Computed values

DFT (PBEsol) predicts that BaCu2B2 (I4/mmm) has a volume of 15.7 Å3/atom. DFT (PBEsol) gives ordered Cs0.5K0.5H (R3m) a volume of 25.7 Å3/atom. vdW-DF-cx predicts that CaMgVI6 (P312) (+1% biaxial strain in the (0001) plane) has a maximum local spin moment of 2.802 μB. DFT-LDA predicts that beta-CoAl has a D(E) averaged from about 0.2 eV below to about 0.2 eV above EF of 0.506 states/eV per atom and a mean carrier speed at the Fermi energy of 3.103 10⁵ m/s. DFT (r2SCAN) gives Ru5Ge (P2/m) (+2% uniaxial strain along [010]) a unit cell dimension a of 3.750 angstrom, a unit-cell edge length b of 3.859 angstrom, a lattice parameter c of 6.040 angstrom, a volumetric mass density of 11.55 g/cc, a mean nearest-neighbour distance of 2.612 angstrom and a d_min(Ge–first shell) of 2.691 angstrom. hybrid DFT (HSE06) gives ZrHf3N4 (I4/mmm) (on the lattice of ZrTi3N4) a calculated bandgap of 0.00 eV. DFT (PBEsol) predicts that Sc6In2O (Fm-3m) has a volume of 19.4 Å3/atom. hybrid DFT (HSE06) gives Ta6Ge2P (P-62m) a D(E) averaged from about 0.2 eV below to about 0.2 eV above EF of 0.714 states/eV per atom. PET-OMat-S+D3(BJ) (machine-learned potential) gives Cd7Se5Te2 (R3m) a volume of 30.3 Å3/atom. DFT-LDA gives YAu2 (I4/mmm) an enthalpy of formation of -0.90 eV per atom. Experiment gives YAu2 (I4/mmm) a formation enthalpy of -253.8 kJ/mol (high-temperature direct synthesis calorimetry). DFT (PBEsol) predicts that K2MgSnTe4 (I-42m) has a minimum optical phonon frequency ω_min at the Γ point (imaginary modes negative) of 46.98 cm-1. DFT (PBEsol) predicts that Sr2AuP (R-3m) has a B0 of 35 GPa. r²SCAN+SOC predicts that RhPd (P3m1) has a D(E) averaged from about 0.2 eV below to about 0.2 eV above EF of 1.660 states/eV per atom and a mean carrier speed at the Fermi energy of 2.748 10⁵ m/s. hybrid DFT (HSE06) predicts that geikielite (MgTiO3) (R-3) (+3% biaxial strain in the (11-20) plane) has a calculated bandgap of 5.06 eV. Experiment gives unstrained MgTiO3 (geikielite, R-3) a band gap of 3.7 eV. WC gives Mn2CoAl (F-43m) (-0.5% uniaxial strain along [001]) a maximum local spin moment of 3.336 μB. DFT (PBEsol) predicts that InGa5N5Sb (P3m1) (remark: without LO-TO splitting) has a maximum zone-center phonon frequency (no LO-TO splitting) of 714 cm-1. DD-RSH-CAM predicts that NaBO2 (Cmc21) (-1.5% uniaxial strain along [010]) has a calculated Eg^dir of 9.349 eV. r²SCAN+rVV10 predicts that ordered Cd0.2Zn0.8Te (P3m1) has an electron effective mass of 0.12 m₀. DFT (PBEsol) predicts that SrMgAu2 (P4/mmm) (on the lattice of CaMgAu2) has a product of resistivity and electron mean free path along the c direction of 9.669 10⁻¹⁶ Ω m². DFT-LDA gives Pd2AuCu (P4/mmm) an enthalpy of formation of -0.08 eV per atom. PET-OMat-S (machine-learned potential) gives YIn2GaN4 (P-42m) a volume of 15.5 Å3/atom. LAK predicts that ZnCdSn2P2As2 (C2) (+1% uniaxial strain along [001]) has a calculated Eg^dir of 0.896 eV. DFT-LDA predicts that VTaCSe2 (P3m1) (-0.75% biaxial strain in the (11-20) plane) has a D(E) averaged from about 0.2 eV below to about 0.2 eV above EF of 0.198 states/eV per atom, a strain energy per atom of 1.097 meV/atom and a mean in-plane stress (negative in compression) of -1.491 GPa. DFT (PBEsol) gives Ti2Pt3 (I4/mmm) a D(E) averaged from about 0.2 eV below to about 0.2 eV above EF of 0.917 states/eV per atom, a Hill shear modulus of 88.50 GPa, a modulus of elasticity (Hill average) of 235.0 GPa, an elastic tensor component C11 of 351.9 GPa, an elastic tensor component C12 of 138.4 GPa and an elastic tensor component C13 of 175.4 GPa.